At the rVV10 level, AgCaSeI (R-3m, No. 166) shows a computed bandgap of 1.35 eV. At the optB88-vdW level, Rb4CsI4Cl (Immm, No. 71) shows a computed bandgap of 3.63 eV. At the hybrid DFT (HSE06) level, MoW2NbSi8 (Cmmm, No. 65) shows a computed bandgap of 0.00 eV. According to hybrid DFT (HSE06), Cd2MgO3 (P-3m1, No. 164) (-0.75% biaxial strain in the (0001) plane) has a computed bandgap of 2.07 eV. According to DFT (r2SCAN), Mg5Sr (F-43m, No. 216) has a computed bandgap of 0.00 eV. At the hybrid DFT (HSE06) level, ScBa2TaO6 (Amm2) (on the lattice of ScPb2TaO6) shows a computed bandgap of 2.93 eV. As measured, unstrained ScBa2TaO6 (Fm-3m) has a band gap of 4.66 eV (powder, diffuse reflectance). At the GLLB-SC level, rutile magnesium fluoride (+1.5% shear strain between [001] and [110]) shows a computed bandgap of 12.69 eV. When unstrained MgF2 (P42/mnm) is measured, the band gap is 12.4 eV (reflectance). According to MS2, NbZrC2 (R-3m, No. 166) has a computed bandgap of 0.00 eV. According to LDA (VWN), BaPt4Ga (F-43m) has a computed bandgap of 0.00 eV. At the GW (G0W0 from r2SCAN) level, titanium orthosilicate (TiSiO4) (Pmc2_1, No. 26) shows a computed bandgap of 4.83 eV. At the revPBE0 level, IrRbSe2 (R3m, No. 160) shows a computed bandgap of 2.71 eV. At the GW (G0W0 from r2SCAN) level, kesterite CZTSe (I-4, No. 82) (at 3 GPa) shows a computed bandgap of 0.37 eV. In the lab, Cu2ZnSnSe4 (I-4) at ambient pressure shows a band gap of 1.0 eV. According to evGW0@PBEsol, BiSc3In2N6 (P3m1) has a computed bandgap of 1.64 eV. According to DFT (r2SCAN), ZrHfFe2Mn2Si4 (C222, No. 21) (+1.8% shear strain between [010] and [001]) has a computed bandgap of 0.00 eV. At the DFT (LDA) level, In5CuS4Se4 (P-42m, No. 111) (remark: doubtful: the gap is so narrow that the bands may be crossed or inverted) shows a computed bandgap of 0.12 eV. Measurements on In5CuS4Se4 (phase not stated) find a band gap of 1.3 eV (film, spray pyrolysis). According to DFT (r2SCAN), HfNbC (Fmmm) has a computed bandgap of 0.00 eV. According to DFT (PBEsol), cadmium metastannate (CdSnO3) (R3c, No. 161) has a computed bandgap of 0.76 eV. Experimentally, CdSnO3 (Pnma) has an optical gap of 3.0 eV (at an unstated temperature). According to MVS, CuBa2LiP2 (P-6m2, No. 187) has a computed bandgap of 0.70 eV. According to hybrid DFT (HSE06), calcium metatantalate (CaTa2O6) (C2/m, No. 12) has a computed bandgap of 5.87 eV. When CaTa2O6 (phase not stated) is measured, the band gap is 4.0 eV. At the DFT (r2SCAN) level, barium trisulfide (BaS3) (P-42_1m, No. 113) shows a computed bandgap of 1.78 eV. In experiments on BaS3 (P-421m), the band gap is 2.6 eV (film, 295 K, optical transmission). According to HSE06+D3(BJ), germanium ditelluride (GeTe2) (P2_1/c, No. 14) (at 3 GPa) has a computed bandgap of 0.00 eV. Experimentally, GeTe2 (phase not stated) has an optical gap of 0.82 eV (film, annealed at 100 °C, partly crystallised, Tauc plot). At the mBEEF level, Cu2ZnHfS2Te2 (Fmm2) (at 4 GPa) shows a computed bandgap of 0.72 eV. At the LAK level, Föppl-structure lithium peroxide (+0.8% biaxial strain in the (10-10) plane) shows a computed bandgap of 2.95 eV. In experiments on unstrained LiO (P63/mmc), the optical gap is 3.0 eV (powder, 295 K, UV/Vis diffuse reflectance). According to HSE03+SOC, AlAgAu2 (Cmmm, No. 65) (on the lattice of Au2AgZn) has a computed bandgap of 0.00 eV. At the N12-SX level, TaAg3S3Te (R3m, No. 160) shows a computed bandgap of 2.59 eV. At the hybrid DFT (HSE06) level, InTi3C (Cmmm, No. 65) (on the lattice of Ti3InN) shows a computed bandgap of 0.00 eV. At the hybrid DFT (HSE06) level, germanium disulfide (GeS2) (I-42d, No. 122) shows a computed bandgap of 3.73 eV. In the lab, GeS2 (phase not stated) shows a band gap of 3.4 eV. According to RS-DDH, GeAsSe (Pnna) (+0.75% uniaxial strain along [010]) has a computed bandgap of 2.14 eV. At the AM05 level, SrSeF6 (C2/m, No. 12) shows a computed bandgap of 4.59 eV. At the hybrid DFT (HSE06) level, Ru3P2 (P-3m1, No. 164) shows a computed bandgap of 0.00 eV. According to hybrid DFT (HSE06), PbSnAg2Br6 (Cm, No. 8) (+2% biaxial strain in the (001) plane) has a computed bandgap of 3.61 eV. According to HISS, ZnLaSi (P4/nmm, No. 129) (on the lattice of LaZnAl) has a computed bandgap of 0.00 eV.